Computed values

Crystal  Symmetry  Functional  Remark  Result  lab value
ordered Rb1.5Na0.5O  Ibam, orthorhombic  r²SCAN+rVV10  -  net magnetic moment μ 0.00 μB/atom  -
H2MgNiO4  P2_1/c, monoclinic  r²SCAN+rVV10  -  net magnetic moment μ 0.00 μB/atom  -
Cl6FeMn2  P2_12_12, orthorhombic  r²SCAN+U  -  average volume per atom 22.2 Å³ per atom  -
potassium iron trifluoride  Cmmm, orthorhombic  r²SCAN+U  -  average volume per atom 14.0 Å³ per atom  KFeF3 (Pm-3m): volume 13.98 Å³/atom (diffraction)
sodium ferrite  Fd-3m, cubic  r²SCAN+U  -  largest atom-resolved magnetic moment 4.02 μ_B; net magnetization 0.00 T; ferromagnetic stabilization energy relative to the lowest competing magnetic order -2 meV per magnetic atom  NaFeO2 (R-3m): saturation moment per atom 1.25 μB (in a saturating field, pulsed-field magnetization to 25 T); NaFeO2 (β, Pna21): ordered moment 4.2 μB (for Fe, 290 K)
Ti4Co2AgIn4  P2/m  DFT-r2SCAN  -  density ρ 7.53 g/cm³; energy above the convex hull of competing phases 36 meV per atom; E_coh per atom 3.95 eV per atom; N(E_F) 0.51 per eV per atom  -
tantalum diboride  P-6m2, hexagonal  DFT-r2SCAN  -  net magnetic moment μ 0.06 μB/atom  -
GaSbTeZn  R3m, rhombohedral  r²SCAN+rVV10  -  formation energy -0.34 eV per atom  -
Cs2KNbSn5  Cmcm, orthorhombic  DFT-r2SCAN  -  formation energy -0.22 eV per atom  -
FeMnO7Y2  Imma, orthorhombic  r²SCAN+U  -  formation energy -2.73 eV per atom  -
AgBaO5PdRu  Pmmm, orthorhombic  DFT-r2SCAN  -  net magnetic moment μ 0.00 μB/atom  -
Cr2Li5O8Ru  C2, monoclinic  DFT-r2SCAN  -  net magnetic moment μ 0.00 μB/atom  -
Br2Cl4K2Pd  I4/mmm, tetragonal  HSEsol  -  net magnetic moment μ 0.00 μB/atom  -
Hg2Ni3S2  R-3m, rhombohedral  DFT-r2SCAN  -  formation energy -0.29 eV per atom  -
Ba2NH  R-3m  G₀W₀@r²SCAN, before the exciton  -  one-shot GW bandgap before subtracting the exciton binding energy 2.09 eV  -
B2 cadmium sulphide  -  DFT-PBE  -  density ρ 6.05 g/cm³; energy above the convex hull of competing phases 646 meV per atom; E_coh per atom 1.91 eV per atom; N(E_F) 0.81 per eV per atom  CdS (P63mc): density 4.87 g/cm³, cohesive energy 2.84 eV per atom (heats of formation)
Rb3AlO3  C2/m  DFT-r2SCAN  -  theoretical bandgap 3.42 eV  -
Be4Co3Ni2P  P4mm, tetragonal  DFT-r2SCAN  the magnetic order is undecided  largest atom-resolved magnetic moment 0.15 μ_B; net magnetization 0.02 T; Fermi-level spin polarization magnitude 1 %; ferromagnetic stabilization energy relative to the lowest competing magnetic order 0.0 meV per magnetic atom  -
Na2Ba2OTe2  I4/mmm  DFT-HSE06  -  net magnetic moment μ 0.00 μB/atom  -
CuLi2P  P6_3/mmc, hexagonal  DFT-r2SCAN  -  density ρ 3.37 g/cm³; energy above the convex hull of competing phases -56 meV per atom; E_coh per atom 3.24 eV per atom; N(E_F) 0.09 per eV per atom  -
ordered Cs0.5Rb0.5Au  P6_3/mmc, hexagonal  DFT-PBE  -  net magnetic moment μ 0.00 μB/atom  -
BiMnO3  R3  r²SCAN+U  -  largest atom-resolved magnetic moment 3.83 μ_B; net magnetization 0.75 T; Fermi-level spin polarization magnitude 100 %; ferromagnetic stabilization energy relative to the lowest competing magnetic order 28 meV per magnetic atom  BiMnO3 (monoclinic perovskite, C2): ordered moment 3.2 μB (for Mn, 20 K, neutron powder diffraction); BiMnO3 (phase not stated): saturation moment per atom 0.72 μB (polycrystal, bulk)
RbMgP  P4/nmm  DFT-HSE06  -  net magnetic moment μ 0.00 μB/atom  -
H7Li2Nb  P1, triclinic  DFT-r2SCAN  -  average volume per atom 8.4 Å³ per atom  -
AsCl2H4P  P1, triclinic  r²SCAN+D4  -  density ρ 2.16 g/cm³; energy above the convex hull of competing phases 128 meV per atom  -
Ni2Sr13Zn4  Immm, orthorhombic  DFT-r2SCAN  -  density ρ 3.30 g/cm³; E_coh per atom 2.06 eV per atom  -
strontium nickel molybdate  I4/m, tetragonal  r²SCAN+rVV10  -  formation energy -2.59 eV per atom  formation enthalpy -2418 kJ/mol (powder, 298.15 K, drop solution calorimetry)
Cs2Nb3Se6Tc3  P-6, hexagonal  r²SCAN+rVV10  -  bulk modulus 35 GPa  -
B2O6ZnZr  P-31c, trigonal  DFT-PBE  -  net magnetic moment μ 0.00 μB/atom  -
CuF6K2Mo  P-3m1, trigonal  r²SCAN+U  -  theoretical bandgap 1.83 eV  -
Li2MgS2  P-3m1, trigonal  DFT-HSE06  -  average volume per atom 16.0 Å³ per atom  -
HgTe2Tl2  P2_1/c, monoclinic  DFT-HSE06  -  theoretical minimum direct band gap 0.98 eV  -